When trigonal lithium borofluoride (space group P3121, No. 152) is calculated with r2SCAN, the position of the strongest Raman peak is 788 cm-1, the percent of the area under the Raman spectrum due to the strongest band is 50, the scattering efficiency of the most intense Raman band is 8.1 ×10⁻⁹ per cm per sr, the Raman efficiency summed over all modes is 16 ×10⁻⁹ per cm per sr and the Tr(ε∞)/3 is 1.68. Measurements on ZnIn2Se4 (I-4) find an electronic permittivity of 6.84 (film, nanostructure, transmittance and reflectance). We ran r2SCAN+rVV10 and r2SCAN on tetragonal zinc indium selenide (space group P-42m, No. 111) and found that its position of the strongest Raman peak is 147 cm-1, its percent of the area under the Raman spectrum due to the strongest band is 34, its scattering efficiency of the most intense Raman band is 3000 ×10⁻⁹ per cm per sr, its Raman efficiency summed over all modes is 8800 ×10⁻⁹ per cm per sr and its Tr(ε∞)/3 is 6.90. We ran r2SCAN on Zn3SeS2 (space group Cc) and found that its position of the strongest Raman peak is 179 cm-1, its percent of the area under the Raman spectrum due to the strongest band is 42, its scattering efficiency of the most intense Raman band is 38 ×10⁻⁹ per cm per sr, its Raman efficiency summed over all modes is 92 ×10⁻⁹ per cm per sr and its Tr(ε∞)/3 is 5.76. When ZrOS (space group P213) is calculated with r2SCAN, the position of the strongest Raman peak is 311 cm-1, the percent of the area under the Raman spectrum due to the strongest band is 27, the scattering efficiency of the most intense Raman band is 540 ×10⁻⁹ per cm per sr, the Raman efficiency summed over all modes is 2000 ×10⁻⁹ per cm per sr and the Tr(ε∞)/3 is 7.01.